Calculated properties

compound & space group & case & theory & remark & result & lab value \\
\hline
ZrNi2Si2 & I4/mmm & +6.75% shear strain between [100] and [001] & DFT (LDA) & - & density of states within about 0.2 eV of the Fermi level 0.576 states/eV per atom & - \\
PbZnOTe & P6_3mc & - & DD-r²SCANH & - & calculated smallest direct gap 2.769 eV & - \\
BeCd3S2Te2 & R3m & - & MACE-MPA-0 (machine-learned potential) & - & bulk modulus 47 GPa & - \\
Al2SeSCl2 & Pm & - & rev-vdW-DF2 & without LO-TO splitting & highest zone-center phonon frequency 558 cm⁻¹ & - \\
Pt3Co3Ni4 & P3m1 & - & PBEsol+DMFT & - & largest lasting moment of a d shell in the paramagnet 1.108 μB; largest instantaneous moment of a d shell 1.740 μB; mass enhancement of the quasiparticles 2.394 & - \\
ScGa & Pnma & - & DFT-PBEsol & - & bulk modulus 85 GPa & - \\
Hf2ZrMoO8 & P-42m & - & LAK & - & formation energy -3.4 eV per atom & - \\
Cs2RbRuF6 & I4/m & - & DFT-PBEsol & - & formation energy -2.4 eV per atom & - \\
IrPtNiSi3 & Pmm2 & - & DFT-PBEsol & without LO-TO splitting & highest zone-center phonon frequency 445 cm⁻¹ & - \\
MgZnGeO4 & Cm & - & MACE-MPA-0+D3(BJ) (machine-learned potential) & - & lowest optical phonon at the zone centre (negative if imaginary) 107.0 cm⁻¹ & - \\
Tl2SnH5F & I4mm & - & DFT (r2SCAN) & - & onset of strong absorption (10 per μm) 3.415 eV; reflectance at 589 nm 17.70 %; refractive index at 589 nm 2.453; extinction coefficient at 589 nm 0.010; refractive index at 193 nm 1.833; extinction coefficient at 193 nm 1.865 & - \\
SrNa2S2 & I4/mmm & - & WC & - & calculated band gap 2.2 eV & - \\
MgCdCo2O4 & Cmmm & - & PET-OMat-S (machine-learned potential) & - & bulk modulus 151 GPa & - \\
Ag2ZnSiO4 & Pc & +0.8% biaxial strain in the (001) plane & DFT (r2SCAN) & - & lattice constant a 5.519 Å; lattice constant b 5.501 Å; lattice constant c 8.751 Å; density 5.919 g/cm³; mean distance to the nearest neighbour 1.849 Å; shortest distance from Si to its first shell of neighbours 1.634 Å & Ag2ZnSiO4 (Pc): a = 5.42 Å (powder X-ray diffraction, on the paper's own axes) \\
PbOsF6 & R-3m & - & SevenNet-0 (machine-learned potential) & - & elastic constant C11 73.46 GPa; elastic constant C12 78.59 GPa; elastic constant C13 38.82 GPa; elastic constant C33 84.63 GPa; elastic constant C44 -2.87 GPa & - \\
WCu2Al8 & C2/m & on the lattice of WMo2Al8 & DFT (r2SCAN) & - & mean distance to the nearest neighbour 2.640 Å; mean distance from the Cu site to its 11 nearest neighbours 2.742 Å & - \\
Co3Ni4 & I4/mmm & at 4 GPa & DFT-PBEsol & - & net magnetic moment 1.0 μB per atom & - \\
Ag2Li2MoO4 & C2/m & on the lattice of Na2Li2MoO4 & DFT-PBEsol & - & density of states within about 0.2 eV of the Fermi level 0.227 states/eV per atom; spin polarisation near the Fermi level 65.19 % & - \\
NbZnCd2In3 & C2/m & - & r²SCAN+rVV10 & - & volume 22 Å³ per atom & - \\
Hf4Ir2Co & R-3m & - & DFT (r2SCAN) & - & volume 19 Å³ per atom & - \\
Na2SiMoN4 & I-4 & - & DD-RSH-CAM & - & calculated band gap 4.2 eV & - \\
C6H8I2N2Ni & P2/c & - & rVV10 & - & formation energy -0.2 eV per atom & - \\
BeMg3Se2Te2 & Pmm2 & - & DFT-PBEsol & - & formation energy -0.8 eV per atom & - \\
Sc2Zr6SO & Fm-3m & - & DFT (r2SCAN) & - & formation energy -1.0 eV per atom & - \\